Simulation summary

Within HSE06, AgBiSe$_{2}$ (Pnma, no. 62) is found to have a computed least direct gap of 1.64 eV.

Within r²SCAN, Nb$_{3}$N$_{5}$ (Pnma, no. 62) is found to have a net magnetic moment of 0.0 μB per atom.

Within the learned potential PET-MAD, at its own relaxed structure and not DFT's, Ir$_{3}$Se$_{5}$I (Cm, no. 8) is found to have a volume in a learned potential, at its own relaxed structure of 20.94 Å³ per atom, a formation energy in a learned potential, at its own relaxed structures of -0.309 eV per atom and an energy above rivals in a learned potential, at its own relaxed structures of 69 meV per atom.

Ta2CSe2 (R-3m) was studied in r2SCAN+rVV10, where its computed band gap equals 0.0 eV.

GdNi2 (Fd-3m) was studied in r²SCAN, where its bulk modulus equals 125 GPa.

Within PBE, TiTa2Ir5 (P4/mmm) is found to have a net magnetic moment of 0.0 μB per atom.

Na (Im$\bar{3}$m, no. 229) was studied in r²SCAN, where its volume equals 38 Å³ per atom. When it is measured, the volume is 39.49 Å³/atom (293 K, diffraction).

Y$_{2}$CuO$_{4}$ (Cmce, no. 64) was studied in r²SCAN, where its computed least direct gap equals 1.25 eV.